Formula  Symmetry  Case  measured  Method  Remark  Result
3R-MoS2  R3m  at 2 GPa  MoS2 (P63/mmc) at ambient pressure: highest zone-centre phonon 470 cm⁻¹ (300 K, infrared reflectivity)  PET-OMat-S+D3(BJ) (machine-learned potential)  without LO-TO splitting  highest zone-center phonon 454 cm-1
Sn3GeTe4  R3m  +1.2% equibiaxial strain in (10-10)  -  GGA-PBEsol  -  energy relative to the unstrained cell 1.592 meV/atom; mean in-plane stress, positive in tension 0.774 GPa
LiTlSnSb2  P-4m2  -  -  GGA-PBE  -  formation energy -0.1 eV/atom
FeCo3Ni2  P3m1  -  -  GGA-PBEsol  -  density 9.267 g/cm³; mean distance to the nearest neighbour 2.438 Å; lattice constant a 2.454 Å; lattice constant c 24.05 Å; mean distance from the Ni site to its 12 nearest neighbours 2.458 Å
MgCdCu2O4  P4mm  -  -  GGA-PBEsol  -  volume 13 Å³/atom
Co2Ge  Pnma  -  a = 5.02, b = 3.82, c = 7.26 Å (orthorhombic Co2Si-type, XRD, on the paper's own axes); Co2Ge (hexagonal, P63/mmc): density 8.91 g/cm³ (theoretical)  GGA-PBEsol  -  lattice constant a 4.948 Å; lattice constant b 3.770 Å; lattice constant c 7.128 Å; density 9.516 g/cm³; mean distance to the nearest neighbour 2.343 Å
NaBiSe2  Imma  -  -  PET-OMat-S (machine-learned potential)  -  volume 27 Å³/atom
La2YNbO7  Ama2  -  -  LDA  -  volume 14 Å³/atom
Ca4PSbO  I4mm  +0.8% equibiaxial strain in (001)  -  GGA-PBE  -  electron effective mass 0.27 m_e
GaAl2B3N6  P3m1  -  -  GW (G₀W₀@PBE)  -  computed band gap 4.9 eV
AlGaSb2  P3m1  -  -  GW (G₀W₀@PBE)  -  computed band gap 0.7 eV
wurtzite InN  P63mc  +3.6% shear strain between [0001] and [1-100]  -  LDA  -  energy relative to the unstrained cell 3.034 meV/atom; shear stress 1.776 GPa
AgSn3  Pm-3m  -  -  GGA-PBE  -  volume 25 Å³/atom
SnZnS2  -  two-dimensional structure  -  GLLB-SC  -  hole mass (harmonic mean over directions) 2.160 m_e
Si8C7Ge  Pm  +0.5% equibiaxial strain in (001)  -  PET-OMAD-S (machine-learned potential)  -  energy relative to the unstrained cell 0.862 meV/atom; mean in-plane stress, positive in tension 2.315 GPa
MoFeP  Pnma  +1.5% uniaxial deformation along [001], cell otherwise fixed  -  GGA-PBEsol  -  mean distance to the nearest neighbour 2.281 Å; shortest distance from P to its first shell of neighbours 2.202 Å; longest distance from P to its first shell of neighbours 2.582 Å